Computed values

| compound | symmetry | expt. | theory | remark | ΔE_f [eV/atom] |
|---|---|---|---|---|---|
| Tl2Ba2CaCu2O8 | I4/mmm | - | PBE | - | -1.50 |
| A15 Mo₃Ga | - | formation enthalpy -66.4 kJ/mol, or -0.172 eV/atom (powder, high-temperature direct synthesis calorimetry) | HSE06+D3 | - | -0.22 |
| antifluorite Be₂C | - | formation enthalpy -0.40473 eV/atom (298.15 K) | rev-vdW-DF2 | - | -0.30 |
| B33 HfPt | - | formation enthalpy -226 kJ/mol, or -1.171 eV/atom (experimental value quoted from Gachon et al.) | MS2 | - | -1.11 |
| Cu₂ZnSnSe₄ | I4̄2m, #121 | Cu2ZnSnSe4 (I-4): formation enthalpy -392 kJ/mol (calorimetry of direct synthesis from the elements) | MS2 | - | -0.33 |
| Zn₂In₂S₅ | R3m, #160 | - | optB86b-vdW | - | -0.65 |
| Na₂CdGe₂Se₆ | Cc, #9 | - | HSE06 | - | -0.70 |
| LaVO₄ | P2₁/c, #14 | - | HSE06+D3 | - | -3.12 |
| Mn3B4 | Immm | formation enthalpy -236.4 kJ/mol (orthorhombic, 298 K) | PET-OMat (a learned potential that was trained on PBE), at its own relaxed structure and not DFT's | - | -0.40 |
| Sb₂O₃ | Fd3̄m, #227 | formation enthalpy -336.8 kcal/mol for Sb4O6 (senarmontite, cubic, 298 K) | vdW-DF-cx | - | -1.34 |
| UB4 | P4/mbm | formation enthalpy -245.6 kJ/mol (298 K) | rev-vdW-DF2 | - | -0.51 |
| Ag₇PbP₃S₁₂ | P2₁/c, #14 | - | PBE | it relaxed far from the starting structure | -0.22 |
| filled skutterudite LaRu₄Sb₁₂ | - | - | PBE | - | -0.34 |
| calcite-type MnCO₃ | - | formation enthalpy -211 kcal/mol (298 K, precipitated) | RPBE | - | -1.34 |
| rhombohedral BiI₃ | - | formation enthalpy -151 kJ/mol (298 K) | B3LYP | it relaxed far from the starting structure | -0.52 |
| stibnite-type Bi₂S₃ | - | formation enthalpy -143.1 kJ/mol (298 K, tabulated standard enthalpy of formation) | r2SCAN+rVV10, corrected for spin-orbit coupling | - | -0.33 |